Computed values

Within mBEEF, a (11-20)-oriented surface of YTlSeTe (space group No. 187) (6.3 Å thick film) is found to have an ionization potential of 4.67 eV.
Within HSE06@PBE, a freestanding sheet of BiSbSe2Te (space group No. 160) (1 monolayer) is found to have an ionization potential of 5.85 eV.
The (100) surface of Pb2AuI7 (space group P-1) (12.9 Å film) was studied in PBEsol, where its ionization potential equals 5.85 eV.
A freestanding sheet of Co2TeO3Cl2 was studied in r²SCAN, where its ionization potential equals 6.66 eV.
Within PBEsol, a (11-20)-oriented surface of MgHg2ZnTe4 (space group No. 160) (11.3 Å thick film) is found to have an ionization potential of 5.10 eV.
The In(Pb) defect in a sheet of PbZnSeTe (sublattice concentration 1/9) was studied in HISS (remark: doubtful), where its ionization potential equals 6.04 eV.
A sheet of SiAs was studied in WC, where its ionization potential equals 5.49 eV.
The (100) surface of K2PtSb2 (space group Cmcm) (6.9 Å film) was studied in r²SCAN+rVV10, where its ionization potential equals 2.60 eV.
A freestanding sheet of Hf3PtSe8 (space group No. 12) (1 monolayer) was studied in HSE06+D3, where its ionization potential equals 5.80 eV.
Within LDA, a (010)-oriented surface of Ga4AlAs5 (space group No. 8) (6.0 Å thick film) is found to have an ionization potential of 5.25 eV.
A (110)-oriented surface of RbKNaSb (space group No. 216) (8.6 Å thick film) was studied in HSE06, where its ionization potential equals 2.39 eV.
Within HSE06, a (100)-oriented surface of SrZnAsF (space group No. 129) (8.1 Å thick film) is found to have an ionization potential of 3.95 eV.
A freestanding sheet of Ga2SeS (space group No. 160) (1 monolayer) was studied in LDA (remark: doubtful), where its ionization potential equals 6.32 eV.
Within PBEsol, the (010) surface of Ca2HfPbO6 (space group P21/c) (5.8 Å film) is found to have an ionization potential of 5.58 eV.
Within r²SCAN, a (11-20)-oriented surface of BaTlAs (space group No. 156) (9.2 Å thick film) is found to have an ionization potential of 3.51 eV.
A (010)-oriented surface of SrTlO2Br (space group No. 11) (8.7 Å thick film) was studied in TASK, where its ionization potential equals 5.77 eV.
A (11-20)-oriented surface of InMnVF6 (space group No. 149) (11.0 Å thick film) was studied in PBEsol+U, where its ionization potential equals 5.40 eV.
The (100) surface of In3Ga2AsSb4 (space group Imm2) (6.7 Å film) was studied in r²SCAN+D4, where its ionization potential equals 4.72 eV.
A (11-20)-oriented surface of SrLaAsS (space group No. 160) (4.3 Å thick film) was studied in HSE06, where its ionization potential equals 4.20 eV.
The (10-10) surface of K2HfH6 (space group P-62m) (21.7 Å film) was studied in revTPSS, where its ionization potential equals 4.16 eV.
Within HSE06+D3, a freestanding sheet of TaSe2H (space group No. 160) (2 layers thick) is found to have an ionization potential of 6.20 eV.
The (100) surface of BaInP (space group Pnma) (3.8 Å film) was studied in HSE06, where its ionization potential equals 3.23 eV.
Measurements on SrSnO3 (Pnma) find an ionisation energy of 8.024 eV (film, 11 nm, in situ UPS). A (11-20)-oriented surface of SrSnO3 (space group No. 167) (5.8 Å thick film) was studied in HSE06, where its ionization potential equals 6.51 eV.
A (11-20)-oriented surface of AgTlO2 (space group No. 166) (5.1 Å thick film) was studied in PBEsol, where its ionization potential equals 5.34 eV.
A (001)-oriented surface of Sc2Te3 (space group No. 70) (6.1 Å thick film) was studied in HSE06, where its ionization potential equals 5.27 eV.
Within HSE06, a (11-20)-oriented surface of KCuTe (space group No. 187) (6.6 Å thick film) is found to have an ionization potential of 4.66 eV.
Within sX-LDA, the (010) surface of Cd2ZnSeTe2 (space group Cmc21) (7.6 Å film) is found to have an ionization potential of 6.04 eV.
The (11-20) surface of MgZnS2 (space group P3m1) (3.9 Å film) was studied in r²SCAN, where its ionization potential equals 6.76 eV.
The (001) surface of YInGaN3 (space group P21) (10.6 Å film) was studied in PBEsol, where its ionization potential equals 3.73 eV.
Within r²SCAN+D4, the (100) surface of CaMgP (space group I4/mmm) (8.2 Å film) is found to have an ionization potential of 3.18 eV.
A sheet of Mo3Re2S7Te3 (space group Cm) (1 layer) was studied in HSE06+D3(BJ) (remark: doubtful: this k-mesh is coarse for a metal), where its ionization potential equals 5.54 eV.
The (110) surface of CdSn4Te5 (space group I4) (20.9 Å film) was studied in TASK, where its ionization potential equals 4.21 eV.